Calculated properties

When Fe3CoN4 (P-43m) (+0.5% (001) biaxial strain) is calculated with LAK, the calculated band gap is 0.00 eV.
We ran PBEsol+DMFT on Co3PtCu4 (P2/m) and found that its calculated band gap is 0.00 eV.
When C16H4F6N2S2 (P-1) is calculated with HSE06+D3, the calculated band gap is 3.11 eV.
We ran HSEsol on Ni6CuAgIn4 (I4/mmm) and found that its calculated band gap is 0.00 eV.
We ran TASK on AuTlI4 (C2/m) and found that its calculated band gap is 0.78 eV.
We ran rMS-RPBEl on Ta3MoN2 (P3m1) (+3% (0001) biaxial strain) and found that its calculated band gap is 0.00 eV.
We ran r2SCAN+SOC on Ti3VMoC5 (Cm) and found that its calculated band gap is 0.00 eV.
We ran hybrid DFT (HSE06) on Y6UO12 (R-3) and found that its calculated band gap is 3.78 eV.
We ran B1WC on Pb4CaO5 (I4/m) and found that its calculated band gap is 1.40 eV.
We ran rev-vdW-DF2 on SiBr4 (I-43m) and found that its calculated band gap is 3.81 eV.
We ran hybrid DFT (HSE06) on Cd3Pb2Se5 (Imm2) and found that its calculated band gap is 1.91 eV.
When MoO3 (Cmcm) (uniaxial [100] strain of +2%) is calculated with hybrid DFT (HSE06), the calculated band gap is 1.10 eV. Measurements on unstrained MoO3 (orthorhombic alpha-MoO3, Pnma) find a band gap of 3.2 eV.